At the DFT (r2SCAN) level, FeMn2Ba3O9 (space group #156) shows a V/N of 12.2 Å³/atom.
According to HSE06+D3(BJ), HfSeTe (space group #71) (P = 4.5 GPa) (remark: doubtful) has a calculated electronic band gap of 0.50 eV.
According to PBEsol+DMFT, GaAl2Cr6B6 (space group #12) has a maximum long-time d-shell magnetic moment in the paramagnetic phase of 0.268 Bohr magnetons, a maximum instantaneous local moment of a d shell of 1.896 Bohr magnetons and a quasiparticle mass renormalization of 1.298.
According to hybrid DFT (HSE06), Al2Co4NiCr (space group #166) has a total magnetic moment per atom of 1.32 Bohr magnetons per atom.
At the PBEsol+DMFT level, Al4Cu2Co (space group #166) shows a maximum long-time d-shell magnetic moment in the paramagnetic phase of 0.368 Bohr magnetons, a maximum instantaneous local moment of a d shell of 1.398 Bohr magnetons and a quasiparticle mass renormalization of 1.454.
According to PET-OMAD-S (machine-learned potential), Cu4P3S4 (space group #2) has a lowest zone-centre optic mode frequency (negative when imaginary) of 52.66 cm^-1.
According to TM, HfKTe2 (space group #160) has a density of states within about 0.2 eV of the Fermi energy of 0.466 states/eV per atom and a mean magnitude of the group velocity on the Fermi surface of 4.823 10⁵ m/s.
At the DFT (r2SCAN) level, Ti5Se4 (space group I4/m) shows a density of states within about 0.2 eV of the Fermi energy of 0.719 states/eV per atom, a GH of 44.96 GPa, a VRH Young's modulus of 115.7 GPa, a c11 of 131.6 GPa, a c12 of 88.93 GPa and a c13 of 50.46 GPa.
According to optB86b-vdW, USn (space group R-3m) has a total magnetic moment per atom of 1.06 Bohr magnetons per atom.
At the hybrid DFT (HSE06) level, Fe2WCSn (space group #123) (keeping the Fe2CrCSn lattice) shows an incompressibility of 129 GPa.
According to r2SCAN+D3(BJ), C10H24Cu2N4O8 (space group #2) (P = 8 GPa) (remark: not the ground state) has a ΔV/V0 of -19.05 %.
At the PET-OMat-S (machine-learned potential) level, Co2Sn3 (space group P63/mmc) shows an incompressibility of 96 GPa.
In the lab, TaSe2 (P63/mmc) shows a volume of 21.58 Å³/atom (diffraction). At the r2SCAN+D3(BJ) level, TaSe2 (space group P-6m2) shows a V/N of 22.1 Å³/atom.
According to rVV10, SnPd5Mg (space group #123) (remark: without LO-TO splitting) has a top zone-centre optical mode of 232 cm^-1.
According to GFN1-xTB (tight binding), ordered InAs0.4P0.4Sb0.2 (space group #1) (P1 atomic arrangement with 67% mixed pairs) has a V/N of 28.5 Å³/atom.
According to hybrid DFT (HSE06), MoCrSm2O8 (space group #119) has a total magnetic moment per atom of 1.00 Bohr magnetons per atom.